Simulation summary

Within hybrid DFT (HSE06), the (100) surface of PtPd6Au2 (C2/m) (8.3 Å film) is found to have a density of electronic states g(E) within roughly 0.2 eV on either side of the Fermi level of 0.838 states/eV per atom.
Te substituting for S (next to 6 Pb) in Pb3Sn2S2Se3 (R3m) (1 in 8) was studied in hybrid DFT (HSE06), where its calculated widest band gap in the vicinity of the Fermi level equals 0.446 eV and its calculated E_gap (HOMO-LUMO) equals 0.446 eV.
Within DFT (r2SCAN), Ni4RhPd3As2P2 (I4mm) is found to have an enthalpy of formation of -0.43 eV/atom.
Ga4SeSTe4 (Cm) was studied in hybrid DFT (HSE06), where its hole conductivity effective mass (directional harmonic mean) equals 0.446 m0 and its energy relative to the composition-weighted average of Ga2SeTe2 and Ga2STe2 in their Imm2 forms equals 0.499 meV per atom.
AlAgYLa (F-43m) was studied in r2SCAN+rVV10, where its density of electronic states g(E) within roughly 0.2 eV on either side of the Fermi level equals 0.836 states/eV per atom and its average band velocity magnitude at EF equals 2.371 10⁵ m/s.
Within WC, tetragonal TiSrO3 is found to have a calculated bandgap energy of 1.89 eV. As measured, it has a band gap of 3.25 eV (perovskite, single crystal, 8 K, time-gated photoluminescence).
Within rev-vdW-DF2, a neutral Mo vacancy (site 3 of 3) in WMo3C4 (Pmn21) (32-atom cell, from the pure elements) (remark: doubtful: it includes the strain energy of another functional's geometry) is found to have a defect formation energy of 6.08 eV.
Within DD-PBE0, substitutional Pb on the Ga site (site 4 of 5) in Ga5In3Se8 (P3m1) (substitution level 1/15) is found to have a calculated E_gap (HOMO-LUMO) of 0.281 eV and a maximum atom-resolved spin moment of 0.116 μB.
A neutral Pt-on-Zn antisite (12-fold site) in Pt5Zn6 (Immm) (33-atom cell, Zn-rich) was studied in hybrid DFT (HSE06) (remark: doubtful: it includes the strain energy of another functional's geometry), where its defect formation energy equals 2.66 eV.
Within HSE06@PBE, scheelite-type ReNaO4(001) (d_slab = 8.7 Å) is found to have an IP of 9.26 eV.
Within DFT (r2SCAN), Pb5S4Te(100) (Immm) (d_slab = 8.5 Å) is found to have an IP of 4.26 eV.
Within MACE-MPA-0 (machine-learned potential), BaIrO5 (P-1) is found to have an enthalpy of formation of -1.34 eV/atom.